tetragonal YLaRu<sub>2</sub>Sn<sub>2</sub> [P4mm], on the lattice of CaLaRu2Sn2 / r2SCAN / mean distance to the closest neighbouring atom: 2.822 angstrom / average of the 10 shortest interatomic distances from the Y site: 3.192 angstrom
rhombohedral HfS<sub>2</sub> [R-3m], at 1.5 GPa / r2SCAN+D3(BJ) / theoretical band gap E<sub>g</sub>: 1.05 eV [experiment: HfS2 (phase not stated) at ambient pressure: band gap = 2.0 eV (bulk)]
trigonal HfVInC [P-3m1], on the lattice of TiVInC / PBEsol / near-Fermi-level density of states (DOS, window half-width ≈ 0.2 eV): 0.545 states/eV per atom
CsKRb2Mg4P4 [I4mm], +2% biaxial strain in the (100) plane / r2SCAN+D3(BJ)-ATM / static dielectric constant ε<sub>0</sub>: 10.5
triclinic Ag<sub>2</sub>PAsO<sub>6</sub> [P-1] / PBEsol / average volume per atom: 12.0 Å^3/atom
orthorhombic PbSnO<sub>3</sub> [Pnma] / HSE06 / theoretical band gap E<sub>g</sub>: 2.96 eV [experiment: PbSnO3 (Fd-3m): band gap = 2.8 eV (powder, UV-vis diffuse reflectance)]
trigonal TaSi<sub>2</sub>C<sub>3</sub> [P3m1], -1% uniaxial strain along [0001] / HSEsol / theoretical band gap E<sub>g</sub>: 0.00 eV
monoclinic C<sub>3</sub>BrN [P2<sub>1</sub>/m] / r2SCAN+rVV10+SOC (remark: doubtful: it relaxed to a cell whose proportions differ from the given one's by over 8%) / theoretical smallest valence-to-conduction band gap at the same k-point: 3.790 eV
Ga3Al2N2As3 [I-4m2] / PET-MAD-S 1.6 (machine-learned potential) (remark: without LO-TO splitting) / top zone-centre optical mode: 554 cm⁻¹
K3ZnF6 [P-1], +3% biaxial strain in the (001) plane, other dimensions held / HSE03 (remark: doubtful: a missing or small moment may come from starting with too little spin, or none) / near-Fermi-level density of states (DOS, window half-width ≈ 0.2 eV): 0.668 states/eV per atom
solid hydrogen peroxide (HO), +2.4% biaxial strain in the (110) plane / rVV10 (remark: doubtful: two programs disagree under rVV10) / average volume per atom: 7.8 Å^3/atom [experiment: unstrained HO (P41212): volume = 8.24 Å³/atom (diffraction)]
tetragonal CsRb<sub>2</sub>KH<sub>4</sub> [P4/mmm], -1.5% biaxial strain in the (001) plane / DD-RSH-CAM / theoretical smallest valence-to-conduction band gap at the same k-point: 4.881 eV
tetragonal V<sub>2</sub>Mn [I4/mmm], -1% biaxial strain in the (110) plane / HSE06 / theoretical band gap E<sub>g</sub>: 0.00 eV
V2TaNbC4 [Pmmm] / r2SCAN+SOC / average volume per atom: 10.2 Å^3/atom
tetragonal LaLi<sub>5</sub>F<sub>8</sub> [I-4m2] / HSE06 / lowest optical phonon frequency at Γ (imaginary shown as negative): -41.80 cm⁻¹
rhombohedral BaTiP<sub>2</sub> [R-3m] / r2SCAN+SOC / near-Fermi-level density of states (DOS, window half-width ≈ 0.2 eV): 0.219 states/eV per atom / mean carrier speed at the Fermi energy: 4.894 10⁵ m/s
monoclinic Bi<sub>3</sub>SbO<sub>4</sub>F<sub>4</sub> [Cm] / LDA / enthalpy of formation: -1.87 eV per atom
tetragonal Mg<sub>2</sub>Zn<sub>2</sub>SeTe<sub>3</sub> [P-4m2] / AM05 / theoretical band gap E<sub>g</sub>: 1.57 eV
cubic Pb<sub>3</sub>As<sub>4</sub> [P-43m] / PBEsol / enthalpy of formation: 0.24 eV per atom
orthorhombic Pb<sub>2</sub>HgZnTe<sub>4</sub> [Pmm2] / N12 / enthalpy of formation: -0.15 eV per atom
Mg4TeSe3 [Pm-3m], +2% biaxial strain in the (111) plane, other dimensions held / HISS (remark: without LO-TO splitting) / top zone-centre optical mode: 249 cm⁻¹
cubic Sr<sub>3</sub>PBr<sub>3</sub> [Pm-3m] / HSE06 / single-crystal elastic constant C44: 15.03 GPa / Poisson's ratio from the Hill-averaged bulk and shear moduli: 0.237 / aggregate compressional wave velocity V<sub>P</sub>: 4.056 km/s / transverse elastic wave velocity in the polycrystal: 2.382 km/s / Debye temperature from elastic constants: 242.4 K
orthorhombic Si<sub>3</sub>C [Pmn2<sub>1</sub>], -1.5% biaxial strain in the (100) plane / Tersoff (force field) / average volume per atom: 14.0 Å^3/atom
tetragonal Sr<sub>4</sub>GeS<sub>5</sub> [I4] / PBEsol / compression modulus: 51 GPa
rhombohedral Na<sub>2</sub>ClBr [R-3m] / HSE06 / ρ<sub>calc</sub>: 2.712 g/cm³ / mean distance to the closest neighbouring atom: 2.888 angstrom / lattice parameter a: 4.119 angstrom / cell parameter along the c axis: 20.17 angstrom / average of the 6 shortest interatomic distances from the Na site: 2.913 angstrom
orthorhombic AgLiCu<sub>2</sub>Br<sub>4</sub> [I222], on the lattice of KLiCu2Br4 / PBEsol (remark: without LO-TO splitting) / top zone-centre optical mode: 271 cm⁻¹
Ba2HFI2 [P-4m2], +1.6% uniaxial strain along [110] / DD-r2SCANH / theoretical band gap E<sub>g</sub>: 5.65 eV
monoclinic ZnAl<sub>2</sub>ZrN<sub>4</sub> [Pm] / r2SCANh / theoretical band gap E<sub>g</sub>: 3.64 eV
hexagonal Ti<sub>3</sub>RhAl<sub>3</sub>Sn<sub>2</sub> [P-62m] / PBEsol / average volume per atom: 17.4 Å^3/atom
monoclinic SnFe<sub>2</sub>I<sub>6</sub> [C2/m] / r2SCAN+rVV10 / lowest optical phonon frequency at Γ (imaginary shown as negative): 31.55 cm⁻¹
cubic TaAl [P2<sub>1</sub>3], on the lattice of TaSn / r2SCAN+SOC / near-Fermi-level density of states (DOS, window half-width ≈ 0.2 eV): 0.828 states/eV per atom
hexagonal YZrCu<sub>2</sub>Al<sub>2</sub> [P-6m2], on the lattice of YZrCu2Ga2 / HSE06 (remark: without LO-TO splitting) / top zone-centre optical mode: 332 cm⁻¹